Calculated properties

| crystal | space group | system | lab value | functional | result |
|---|---|---|---|---|---|
| Te1 Zn1 | P6₃mc | uniaxial ε_[0001] = +1%, ε_⊥ = 0 | - | Stillinger-Weber (force field) | energy relative to the unstrained cell 0.720 meV/atom; uniaxial stress, positive in tension 0.826 GPa |
| BC8 Si | - | - | volume 18.26 Å³/atom (diffraction) | PBEsol | volume 18.0 Å³ per atom |
| orthorhombic tridymite (SiO₂) | C222₁ | uniaxial strain ε = -1.5% along [010] | SiO2 (amorphous): electron mass 0.5 m_e (film, tunnelling effective mass, thermally grown thin oxide, Fowler-Nordheim tunnelling) | PBEsol | mean electron effective mass 0.55 electron masses |
| B2 Ga1 N2 P1 | Amm2 | - | - | r2SCAN+rVV10 | density 3.188 g/cm³; mean distance to the nearest neighbour 1.577 Å; lattice constant a 6.802 Å; lattice constant b 2.934 Å; lattice constant c 15.69 Å; mean distance from the Ga site to its first shell of neighbours 1.810 Å |
| TlGa2P3 | I-4m2 | - | - | LDA | formation energy -0.17 eV per atom |
| Hg1 S2 Se1 Zn2 | Cm | - | - | Stillinger-Weber (force field) | bulk modulus 75 GPa |
| Lu1 O7 Sc1 Si2 | C2 | - | - | PBEsol | static dielectric constant 9.6 |
| TiSiO4 | F-43m | at 2 GPa | - | MACE-MPA-0+D3(BJ) (machine-learned potential) | volume 20.3 Å³ per atom |